Computed values

Compound, Space group, Case, Theory, Remark, Result, experiment
InAlAsSb, P3m1, -, DFT-PBE, -, volume 29.7 Å³ per atom, -
NbSi₄C₃Ge₂, P3m1, -, SevenNet-l3i5 (machine-learned potential), -, volume 14.1 Å³ per atom, -
InCuNiSn, F4̄3m, -, DFT (LDA), -, density of states within about 0.2 eV of the Fermi level 0.497 states/eV per atom; mean Fermi velocity 7.235 10⁵ m/s, -
SnPN₃, Amm2, -, DFT-PBEsol, -, mean electron effective mass 0.51 electron masses, -
GeSi₉, R3m, -1.5% biaxial strain in the (0001) plane, GFN1-xTB (tight binding), -, "hole mass (harmonic mean over directions) 0.297 m_e; energy relative to the unstrained cell 5.719 meV/atom; mean in-plane stress, positive in tension -2.824 GPa", -
Ga2NP, P-4m2, -, PET-OMAD-S (machine-learned potential), -, elastic constant C44 78.57 GPa, -
tetragonal TlTcO₄, -, -, B3LYP, -, theoretical band gap 3.39 eV, -
Mn2STe, R-3m, -, DFT-PBEsol, -, lattice constant a 3.717 Å; lattice constant c 18.06 Å; density 6.215 g/cm³; mean distance to the nearest neighbour 2.531 Å, -
Li2SnMoO6, R-3, -, DFT-PBE, doubtful: it includes the strain energy of another functional's geometry, formation energy -1.87 eV per atom, -
SiC, Imm2, -, hybrid DFT (HSE06), -, theoretical band gap 1.25 eV, "SiC (4H, P63mc): band gap 3.26 eV (indirect)"
Sr3Fe2O5Br2, I4/mmm, +1.5% biaxial strain in the (001) plane, PBE+D3(BJ), not the ground state, "density of states within about 0.4 eV of the Fermi level 0.330 states/eV per atom; spin polarisation near the Fermi level -23.11 %; largest spin moment on one atom 3.061 μB; energy relative to the unstrained cell 3.691 meV/atom; mean in-plane stress, positive in tension 2.349 GPa", "unstrained Sr3Fe2O5Br2 (I4/mmm): ordered moment 4.08 μB (for Fe, 4 K, neutron powder diffraction)"
Ga₅AlP₆, C222, +1.2% biaxial strain in the (001) plane, DFT (r2SCAN), -, lowest optical phonon at the zone centre (negative if imaginary) 103.3 cm⁻¹; mean electronic relative permittivity 9.081; long-wavelength refractive index (mean over directions) 3.014, -
Sr₂HfPbO₆, C2/m, -, DFT (LDA), -, theoretical smallest direct gap 1.851 eV, -
cubic GeSe, -, -, WC, -, volume 21.6 Å³ per atom, GeSe (Pnma): volume 22.91 Å³/atom (diffraction)
Pb2ScNbO6, Amm2, -, DFT-PBEsol, -, lowest optical phonon at the zone centre (negative if imaginary) 45.15 cm⁻¹, -
NbSiC2, P3m1, P3m1 order with 38% unlike pairs, DFT (LDA), -, density of states within about 0.4 eV of the Fermi level 0.376 states/eV per atom, -
W₅GeSi₉, Fmm2, -0.8% uniaxial strain along [010], DFT-PBE, -, volume 13.8 Å³ per atom, -
HfTiTaNbN4, P2/m, -, PET-OMat-S (machine-learned potential), -, volume 10.8 Å³ per atom, -
ZrSi3O8, R3m, at 1.5 GPa, DFT-PBE, -, theoretical smallest direct gap 4.506 eV, -
Cd2ZnSSe2, Cm, +2% biaxial strain in the (100) plane, HSE06@PBE, "doubtful: the k-mesh, or the interpolation on it, may be too coarse", theoretical smallest direct gap 1.522 eV, -
MoReS₂Se₂, P6̄m2, +0.5% biaxial strain in the (0001) plane, r2SCAN+D3(BJ), -, theoretical band gap 0.00 eV, -
Li₄Fe₄As₃Bi, P4mm, -, MACE-MPA-0 (machine-learned potential), -, formation energy -0.32 eV per atom, -
FeCoO₂, P4/mmm, -, DFT-PBE, not the ground state, density of states within about 0.2 eV of the Fermi level 0.811 states/eV per atom; mean Fermi velocity 1.408 10⁵ m/s; spin polarisation near the Fermi level -87.76 %; largest spin moment on one atom 3.527 μB, -
Ti8Si5Ge3, C2/m, -3% biaxial strain in the (100) plane, MACE-MPA-0 (machine-learned potential), -, volume 15.0 Å³ per atom, -
Pb₃GeSSe₂Te, -, free-standing 2D crystal, LDA (VWN), doubtful, hole mass (harmonic mean over directions) 0.184 m_e, -
Ta2WCo9, P-3m1, -, rSCAN, -, density of states within about 0.4 eV of the Fermi level 0.829 states/eV per atom, -
Zn₄ZrSb₂As₂, P4/mmm, -, MACE-MPA-0 (machine-learned potential), without LO-TO splitting, highest zone-center phonon frequency 203 cm⁻¹, -
Ga₇P₆As, Imm2, +1% uniaxial strain along [100], DFT (LDA), -, theoretical band gap 1.23 eV, -
WP₂, Cmc2₁, -1.2% uniaxial strain along [100], DFT (LDA), -, longest distance from W to its first shell of neighbours 2.466 Å; mean transverse strain 0.288 %, -
In₂TeP, Imma, at 8 GPa, LDA (VWN), -, theoretical band gap 0.00 eV, -
CsTiBr3, P63/mmc, -, DFT-PBE, doubtful: it includes the strain energy of another functional's geometry, formation energy -1.47 eV per atom, -
NbVW2, P2/m, -2.4% uniaxial strain along [010], SevenNet-l3i5 (machine-learned potential), -, "energy relative to the unstrained cell 3.531 meV/atom; uniaxial stress, positive in tension -2.788 GPa", -